Computed values

the Au-Ag-Sn-Bi compound Au₇Ag₃Sn₂Bi₃ [P3m1, No. 156] was studied in optB88-vdW, where its calculated band gap equals 0.0 eV.
the Co-Ag-Al compound CoAgAl₂ [P4/mmm, No. 123] (biaxial ε∥ = -2.4%, (001) plane) was studied in PBEsol, where its calculated band gap equals 0.0 eV.
Within r2SCAN+SOC, CdHgO2 [P4/mmm] (+1.5% uniaxial strain along [100]) is found to have a calculated band gap of 0.0 eV.
C [Fmmm, No. 69] was studied in optB88-vdW, where its calculated band gap equals 0.0 eV. When C (diamond, Fd-3m) is measured, the band gap is 5.48 eV (298 K).
Within r2SCAN, Ga₂GeTe₄ [R3m, No. 160] is found to have a calculated band gap of 0.0 eV.
Within PBE, the tin silicide SnSi₅ [C2/m, No. 12] (biaxial ε∥ = +3%, (100) plane) is found to have a calculated band gap of 0.3 eV.
Within PBE+D3(BJ), Al₂GaIn₉Se₉Te₃ [P31m, No. 157] ((0001) biaxial strain, ε∥ = +2%, ε⊥ = 0) is found to have a calculated band gap of 0.2 eV.
MoSSe [P3̄m1, No. 164] (uniaxial strain ∥ [0001]: +1.5%) was studied in GW (G₀W₀@LDA) (remark: doubtful), where its calculated band gap equals 1.2 eV. Experiment gives MoSSe (P3m1) a band gap of 1.96 eV (film, 1 layer, 13 K, scanning tunnelling spectroscopy).
normal spinel Mg₂O₄Ti was studied in HSE06, where its calculated band gap equals 6.3 eV.
Within r2SCAN, rock-salt AgCl [Fm-3m] (+0.8% biaxial strain in the (111) plane) is found to have a calculated band gap of 1.4 eV. Experimentally, unstrained AgCl (Fm-3m) has a band gap of 3.25 eV (0 K, indirect).
Within optB88-vdW, InO₇ScSi₂ [C2, No. 5] (pressure: 12 GPa) is found to have a calculated band gap of 4.0 eV.
Within HSE06@PBE, β-N₄Si₃ (biaxial ε∥ = -0.5%, (0001) plane) is found to have a calculated band gap of 5.7 eV. In the lab, unstrained N4Si3 (amorphous) shows a band gap of 5.0 eV (approximate value).
Within LDA, wurtzite Si₀.₅Ge₀.₅ [P6₃mc, No. 186] is found to have a calculated band gap of 0.3 eV. Measurements on Si0.5Ge0.5 (alloy, amorphous) find an optical gap of 1.43 eV (film, hydrogenated a-Si,Ge:H, about 50 at.% Ge, magnetron sputtered, Tauc plot).
Within HSEsol, a 2D slab of SSeZr (in the MoSSe lattice) is found to have a calculated band gap of 0.0 eV.
Within PBE, Al2HgSn [Cm] is found to have a calculated band gap of 0.0 eV.
rubidium-intercalated graphite (C₈Rb) (uniaxial strain ∥ [010]: +2.4%) was studied in SCAN, where its calculated band gap equals 0.0 eV. In the lab, unstrained C8Rb (Fddd) shows a band gap of 0 eV (a metal, no gap).